Calculated properties

With r2SCAN+D3(BJ), we obtain for AgHSe [No. 39] (+1% equibiaxial strain in (100)) a strain-induced change in total energy of 0.329 meV/atom and an average in-plane stress (tensile positive) of 0.258 GPa. Calculations on MnNi2 [Fd-3m] with PET-OMat-S (machine-learned potential) (remark: not the ground state) yield a softest optical mode frequency at q = 0 (negative if unstable) of 28.61 1/cm. With LDA, we obtain for Zr2TiPt [P4/mmm] (on the lattice of Zr2TiNi) (remark: without LO-TO splitting) a maximum zone-center phonon frequency (no LO-TO splitting) of 284 1/cm. Calculations on Ca4N2ClI [No. 187] (uniaxial strain ∥ [11-20]: -2%) with r2SCAN0 yield a calculated electronic band gap of 4.33 eV. With r2SCAN+D3(BJ), we obtain for MgCsCl3 [No. 221] (at the lattice parameters of CsCdCl3) a calculated electronic band gap of 4.38 eV. In the lab, unstrained MgCsCl3 (P63/mmc) shows a band gap of 8.5 eV. With r2SCAN+rVV10, we obtain for ZnHfCd [No. 107] a DOS within ~0.2 eV of EF of 0.504 states/eV per atom, a mean carrier speed at the Fermi energy of 5.707 10⁵ m/s, an intraband plasma frequency ωp (isotropic average) of 5.138 eV, a basal-plane Drude plasma energy ħω_p of 5.717 eV, a Drude ħω_p (c-axis component) of 3.720 eV and a ρ0λ averaged over transport directions of 11.87 10⁻¹⁶ Ω m². With MS2, we obtain for YRu2GeSi [I4mm] a DOS within ~0.2 eV of EF of 0.519 states/eV per atom. With MS1, we obtain for Si7C [No. 115] (remark: doubtful: the gap is so narrow that the bands may be crossed or inverted) a calculated direct gap Eg,dir of 0.135 eV. With PBEsol, we obtain for SiTe2 [No. 122] a B0 of 17 GPa. With AM05, we obtain for CuAl2-type CuIn2 a DOS within ~0.2 eV of EF of 0.367 states/eV per atom. Calculations on BiIn2Sb [No. 99] with HSEsol yield a V/N of 28.6 Å³ per atom. Calculations on Mo2CaO5 [No. 11] ((100) biaxial strain, ε∥ = +3%, ε⊥ = 0) with HSE06 yield a strain-induced change in total energy of 21.93 meV/atom and an average in-plane stress (tensile positive) of 8.316 GPa. With v2-sregTM, we obtain for Li2B2STe2Se [No. 5] a calculated electronic band gap of 1.71 eV. With r2SCAN, we obtain for BiInK2IBr5 [No. 1] an E_form of -1.35 eV per atom. Calculations on W2STe2Se [No. 8] with r2SCAN+rVV10 yield a calculated electronic band gap of 0.59 eV. Calculations on CuAl3As2Te2 [P-4m2] with PBEsol (remark: without LO-TO splitting) yield a maximum zone-center phonon frequency (no LO-TO splitting) of 370 1/cm.